Simulation summary

| Compound | Space group | Theory | Formation energy [eV per atom] | experiment |
|---|---|---|---|---|
| BaYAlSe4 | P2_1, monoclinic | r2SCAN+rVV10 | -1.9 | - |
| NbSn13 | P2/m, monoclinic | r²SCAN | 0.1 | - |
| Na3LuI6 | C2, monoclinic | r2SCAN+rVV10 | -1.5 | - |
| B2 NdCd | - | GGA-PBEsol | -0.3 | - |
| magnesium carbodiimide | C2/m, monoclinic | r²SCAN | -0.7 | MgCN2 (R-3m): formation enthalpy = -60.3 kcal/mol (298 K) |
| YIrSi | P6_3/mmc, hexagonal | GGA-PBE | -1.0 | - |
| ZrSeS2 | Pm, monoclinic | r2SCAN+rVV10 | -1.4 | - |
| α-strontium disilicide | - | r²SCAN | -0.4 | SrSi2 (I41/amd): formation enthalpy = -120.9 kJ/mol (298 K, Knudsen effusion mass spectrometry and weight loss) |
| dilanthanum tritelluride | R-3c, rhombohedral | r2SCAN+D4 | -1.8 | La2Te3 (I-43d): formation enthalpy = -784.9 kJ/mol, or -1.627 eV/atom |
| AuSiAs | Cc, monoclinic | r2SCAN+rVV10 | -0.2 | - |
| AgLaPdO4 | C2/c, monoclinic | GGA-PBE | -1.5 | - |
| CaPtSi | P213 | GGA-PBE | -1.0 | - |